DFT results

Formula & Symmetry & System & expt. & Functional & Remark & Calculated band gap [eV] \\
\hline
Ga2Mn2S5 & P-3m1, trigonal & - & band gap = 1.58 eV (powder, diffuse reflectance) & r2SCAN+rVV10 & not the ground state & 0.24 \\
CaS2 & I4/mcm & on the lattice of SrS2 & - & HSE06 & - & 2.20 \\
BiBrCaS2 & C2/m, monoclinic & +3% biaxial strain in the (010) plane, other dimensions held & - & HSE06 & - & 2.69 \\
Sr2AlNbO6 & P4/mmm & - & - & M05-2X & doubtful: the cell's symmetry or starting geometry may have kept it from a lower structure & 5.18 \\
MgSSe2Zn2 & Cm, monoclinic & on the lattice of CdZn2SSe2 & - & HSE06 & - & 2.80 \\
GeSi2 & P-3m1, trigonal & - & - & HSE06 & - & 1.11 \\
antiperovskite Ca3SnO & Pm-3m & - & - & HSE06 & - & 0.38 \\
ordered Sc0.5Al0.5N & R3m, rhombohedral & - & - & HSE06 & - & 3.93 \\